DFT results

Q: What does HSE06 give for Zn$_5$In$_2$Te$_8$ in I$\bar{4}$m2?
A: The calculated minimum direct band gap is 1.48 eV.

Measurements on SrO (Fm-3m) find a smallest direct gap of 5.79 eV (NaCl structure, 2 K, at X) and a density of 5.1 g/cm³ (rock-salt).
Task: estimate the r²SCAN0 result for rock-salt SrO in Fm-3m.
Answer: calculated minimum direct band gap 5.94 eV, density 5.08 g/cm3 and E$_{compound}$ − E$_{competing}$ phases -839 meV atom⁻¹

In experiments on Cu2SiSe3 (Cc), the density is 5.15 g/cm³ (β, monoclinic).
Q: What does B3LYP give for Cu$_2$SiSe$_3$ in Cc?
A: The calculated minimum direct band gap is 1.55 eV, the calculated SOC-corrected band gap is 1.52 eV, the density is 4.88 g/cm3 and the E$_{compound}$ − E$_{competing}$ phases is -18 meV atom⁻¹.

In the lab, SrNb2O6 (P21/c) shows a band gap of 4.18 eV (powder, UV-vis diffuse reflectance absorption edge). In the lab, SrNb2O6 (monoclinic, P21/c) shows a density of 5.11 g/cm³ (298 K).
Task: estimate the HSE06 result for SrNb$_2$O$_6$ in Pbcn.
Answer: calculated minimum direct band gap 5.48 eV, calculated SOC-corrected band gap 5.47 eV, density 5.07 g/cm3 and E$_{compound}$ − E$_{competing}$ phases 10 meV atom⁻¹

Q: What does HSE06 give for Ag$_2$HgSiSe$_4$ in Pmn2$_1$?
A: The calculated minimum direct band gap is 1.02 eV, the calculated SOC-corrected band gap is 1.01 eV, the density is 6.07 g/cm3 and the E$_{compound}$ − E$_{competing}$ phases is -6 meV atom⁻¹.

Task: estimate the HSE06 result for LiBeP in P4/nmm.
Answer: calculated minimum direct band gap 2.23 eV

Task: estimate the HSE06 result for SmMoO$_4$F in P2$_1$/c (remark: 4f levels left out).
Answer: calculated minimum direct band gap 5.44 eV and calculated SOC-corrected band gap 5.32 eV

Q: What does HSE06 give for YFeSbO$_6$ in C2?
A: The calculated minimum direct band gap is 2.28 eV.

Task: estimate the r²SCAN+rVV10 result for Ca6TiO8 in Fm-3m.
Answer: calculated minimum direct band gap 3.97 eV

Q: What does HSE06 give for BaCa$_2$Y$_6$O$_{12}$ in P$\bar{6}$?
A: The calculated minimum direct band gap is 4.59 eV.

Task: estimate the HSE06 result for Ga2SnTe in I-42d.
Answer: calculated minimum direct band gap 0.58 eV

Q: What does HSE06 give for AgIn$_2$AsS$_2$ in I$\bar{4}$m2?
A: The calculated minimum direct band gap is 0.78 eV.